Ti2RuB2 (P4/mbm) | rMS-RPBEl | volume 11.0 Å³ per atom
Ni2SiO4 (Fd-3m), +1.6% biaxial strain in the (110) plane | DFT-LDA | largest spin moment on one atom 1.565 μB [measured: unstrained Ni2SiO4 (Pnma): ordered moment = 2.03 μB (for Ni, 2 K, neutron powder diffraction)]
Zr3Ir2In3 (P-62m) | mBEEF (remark: doubtful: it includes the strain energy of another functional's geometry) | energy of formation -0.73 eV per atom
Sc2InSbTe6 (Cm) | rVV10 | energy of formation -0.65 eV per atom
CaBi2S4 (R-3m) | r2SCAN+rVV10 | lattice constant a 4.021 Å | lattice constant c 38.03 Å | density 5.485 g/cm³ | mean distance to the nearest neighbour 2.766 Å
CoNi2 (I4/mmm), (001) in-plane biaxial strain of -1% | mBEEF | density of states within about 0.2 eV of the Fermi level 0.740 states/eV per atom | mean Fermi velocity 4.112 10⁵ m/s | spin polarisation near the Fermi level -61.13 % | largest spin moment on one atom 1.916 μB | energy relative to the unstrained cell 1.905 meV/atom | mean in-plane stress, positive in tension -3.190 GPa
ZnLaPt2Al2 (P-3m1) | SevenNet-l3i5 (machine-learned potential) | energy of formation -0.93 eV per atom
La2Au2Zn4InGa (C222) | AM05 | density of states within about 0.4 eV of the Fermi level 0.620 states/eV per atom
AgSn2 (Fm-3m) | DFT (r2SCAN) | energy of formation 0.13 eV per atom
BaSrAl4S4Se4 (C222), at p = 4 GPa | PET-OMAD-S (machine-learned potential) | lowest optical phonon at the zone centre (negative if imaginary) 23.45 cm⁻¹
Sn2CN4 (Aea2), uniaxial [001] strain of +1.2% | BLYP | energy relative to the unstrained cell 0.687 meV/atom | uniaxial stress, positive in tension 0.896 GPa
RbIn4I5 (I4/m), +1.5% biaxial strain in the (001) plane | DFT (PBEsol) | calculated smallest direct gap 1.538 eV
TaWV2C4 (P3m1) | DFT (r2SCAN) | density 10.55 g/cm³ | mean distance to the nearest neighbour 2.152 Å | lattice constant a 2.920 Å | lattice constant c 10.97 Å | mean distance from the V site to its 6 nearest neighbours 2.133 Å
Pd7In (I4/mmm), uniaxial [100] strain of +1% | DFT (PBEsol) (remark: without LO-TO splitting) | top optical phonon 218 cm⁻¹
ZrSe2I2 (C2/m), (001) in-plane biaxial strain of +2% | DD-r2SCANH | calculated smallest direct gap 2.425 eV
LaInSe2 (P21) | DFT (r2SCAN) | mean distance from the In site to its 7 nearest neighbours 3.095 Å
BaAlGaPo4 (I222) | hybrid DFT (HSE06) | calculated band gap 0.98 eV
SrLi2SiSSe3 (Cm) | GW (G0W0 from r2SCAN) | calculated smallest direct gap 3.740 eV
BaAg2SnO4 (I222) | hybrid DFT (HSE06) | calculated smallest direct gap 2.288 eV | shear modulus (Hill average) 18.48 GPa | Young's modulus (Hill average) 50.76 GPa | Poisson's ratio (Hill average) 0.373 | longitudinal speed of sound in a polycrystal 3.714 km/s | transverse speed of sound in a polycrystal 1.670 km/s
Hg3Zn3Se4Te2 (Cm), at p = 0.5 GPa | DFT (r2SCAN) | lowest optical phonon at the zone centre (negative if imaginary) 16.70 cm⁻¹
CuBS2 (I-42d) | DFT-LDA | volume 13.5 Å³ per atom
AuAg2In (P4/mmm) | DFT (r2SCAN) | energy of formation -0.12 eV per atom
CsLiSe (P4/nmm) | rev-vdW-DF2 | bulk modulus 22 GPa
Ge2SSe2Te (P3m1) | hybrid DFT (HSE06) (remark: doubtful: it includes the strain energy of another functional's geometry) | energy of formation -0.04 eV per atom